compound; symmetry; case; observed; functional; remark; result
monoclinic BaBiO3; C2/m; -1.5% uniaxial strain along [001]; -; HSE06; -; "calculated E_g^dir 1.999 eV; strain energy per atom 1.856 meV per atom; tension-positive uniaxial stress -2.392 GPa"
B3InN4; Amm2, #38; -; -; MS1; -; calculated E_g^dir 0.781 eV
La2CAt2; P-3m1; -; -; HSE06+D3(BJ); -; calculated E_g^dir 0.973 eV
CdCu2SeSnTe3; Cm, #8; -2% uniaxial strain along [100]; -; HSE06; -; calculated E_g^dir 0.573 eV
Hf3O8Zr; P-4m2, #115; -3% biaxial strain in the (110) plane, other dimensions held; -; GW (G0W0 from PBE); -; calculated E_g^dir 5.929 eV
CO2 (carbon dioxide); P42/mnm, #136; at 2 GPa; -; r²SCAN0; -; calculated E_g^dir 10.15 eV
Ge3PbTe4; R-3m, #166; -; -; HSE06; -; calculated E_g^dir 0.773 eV
InSb5Te9; P3m1, #156; -; -; r2SCAN; doubtful: the gap is so narrow that the bands may be crossed or inverted; calculated E_g^dir 0.376 eV
AgAuIn2Te4; I-42m, #121; -; -; HSE06; -; calculated E_g^dir 0.294 eV
Na2FeC5N6H4O3; Pnnm, #58; -1% biaxial strain in the (001) plane; unstrained Na2FeC5N6H4O3 (Pnnm): optical gap = 2.45 eV (single crystal, along a, 100 K, polarized absorption); r2SCAN; -; calculated E_g^dir 2.631 eV
Ga5Al3Sb6As2; Cm; -; -; HLE17; -; calculated E_g^dir 0.465 eV
NaHSe (sodium hydroselenide); P21/m, #11; -; -; PBE0; -; "calculated E_g^dir 4.198 eV; Hill-averaged shear modulus G_H 7.46 GPa; E_VRH 19.70 GPa; ν_H 0.321; longitudinal wave speed c_L in a polycrystal 3.121 km s⁻¹; polycrystalline shear wave velocity 1.603 km s⁻¹"